DFT results

tetragonal AgCd₂GaS₄ (silver cadmium gallium sulfide) in I4̄2m, no. 121 by vdW-DF3-opt2 => atomic volume 23.3 Å³/atom; vs observed: AgCd2GaS4 (Pmn21): volume 23.30 Å³/atom (293 K, diffraction)
chalcopyrite AgAlSe₂, external pressure of 1 GPa by r2SCAN (remark: without LO-TO splitting) => maximum zone-center phonon frequency (no LO-TO splitting) 367 cm⁻¹
rhombohedral K-Mg-Bi compound KMg₄Bi₃ in R3̄m, no. 166 by r2SCAN+D3(BJ) => hole effective mass m_h* harmonically averaged over directions 0.167 mₑ
monoclinic Y₂Sc₂Se₃S in Pm, no. 6, -2% biaxial strain parallel to (001) by r2SCAN => maximum distance from Y to its first-shell neighbors 2.950 Å, strain perpendicular to the (001) plane 1.682 %
tetragonal Pd-Cu-Sn compound Pd₂Cu₂Sn in I4mm, no. 107 by LDA => D(E) averaged from about 0.2 eV below to about 0.2 eV above E_F 0.381 states/eV per atom
cubic Ti-Rh compound TiRh₇ in Fm3̄m, no. 225 by PET-MAD-S 1.6 (machine-learned potential) => Hill-averaged shear modulus G_H 136.2 GPa, Young's modulus E in the Hill approximation 341.9 GPa, c11 359.1 GPa, c12 169.1 GPa, c44 173.5 GPa, Poisson's ratio from the Hill-averaged bulk and shear moduli 0.255
tetragonal KInF₂Cl₂ in P4/mmm, no. 123 by RS-DDH => computed band-gap energy 6.60 eV
In5Sb3S3 in Pmm2 by PBEsol => softest optical mode frequency at q = 0 (negative if unstable) 26.50 cm⁻¹